Task: estimate the PW91 result for IrRu in R-3m (on the lattice of RuNi).
Answer: calculated band gap 0.0 eV

Q: What does HSE06@PBE give for InGaAl2O6 in Cm (-3% uniaxial strain along [100])?
A: The calculated band gap is 4.4 eV.

Task: estimate the HSE06 result for an atomically thin sheet of ScSbSe2Te (+1% biaxial strain in its plane).
Answer: calculated band gap 1.1 eV

Q: What does PBE0@PBE give for ordered WS1.5Se0.5 in P-3m1 (+2.4% biaxial strain in the (0001) plane)?
A: The calculated band gap is 1.7 eV.

Q: What does r2SCAN give for Mn2HfTiO6 in R3 (+1% biaxial strain in the (0001) plane)?
A: The calculated band gap is 1.3 eV.

Task: estimate the PBE result for ReCrS6 in P4/m (on the lattice of MoReS6) (remark: doubtful).
Answer: calculated band gap 0.0 eV

Task: estimate the HSE06 result for B2 RbCl (+2% biaxial strain in the (111) plane).
Answer: calculated band gap 6.0 eV
Experiment gives unstrained RbCl (rocksalt, Fm-3m) a band gap of 8.2 eV (80 K, direct, Γ15(3/2)-Γ1 interband threshold, optical absorption).

Task: estimate the revPBE result for an atomically thin sheet of MoS2 (-1.6% biaxial strain in its plane).
Answer: calculated band gap 1.9 eV

Task: estimate the PBEsol result for NbScO4 in P2_1 (on the lattice of YNbO4).
Answer: calculated band gap 2.7 eV
Measurements on unstrained NbScO4 (monoclinic wolframite-type, P2/c) find a band gap of 4.8 eV (powder, UV-vis diffuse reflectance).

Task: estimate the GW (G0W0 from PBEsol) result for zinc-blende SiGe in F-43m (+3.6% biaxial strain in the (110) plane, other dimensions held).
Answer: calculated band gap 0.8 eV
Measurements on Si0.5Ge0.5 (alloy, amorphous) find an optical gap of 1.43 eV (film, hydrogenated a-Si,Ge:H, about 50 at.% Ge, magnetron sputtered, Tauc plot).

Q: What does LDA give for Hf2VCN2 in I4mm (remark: not the ground state)?
A: The calculated band gap is 0.0 eV.

Q: What does HSE06@PBE give for Ga3AlN4 in Pm (+2.4% uniaxial strain along [010], other dimensions held)?
A: The calculated band gap is 3.5 eV.
In experiments on Ga3AlN4 (alloy, P63mc), the band gap is 3.95 eV (film, 106 nm, 300 K, spectroscopic ellipsometry).

Q: What does GW (G0W0 from PBE) give for BaS2 in C2/c?
A: The calculated band gap is 3.2 eV.
As measured, BaS2 (C2/c) has a band gap of 2.72 eV (nanostructure, diffuse reflectance).

Task: estimate the GW (G0W0 from PBE) result for ordered MgSe0.75S0.25 in Pm-3m (+1.2% shear strain between [001] and [110]).
Answer: calculated band gap 2.9 eV

Q: What does PBE give for ordered Sn0.125Si0.875C in Pm?
A: The calculated band gap is 1.5 eV.

Q: What does PBE give for NiAs-type MoN in P63/mmc (+0.75% uniaxial strain along [1-100])?
A: The calculated band gap is 0.0 eV.
In experiments on unstrained MoN (P63mc), the band gap is 0 eV (a metal, no gap).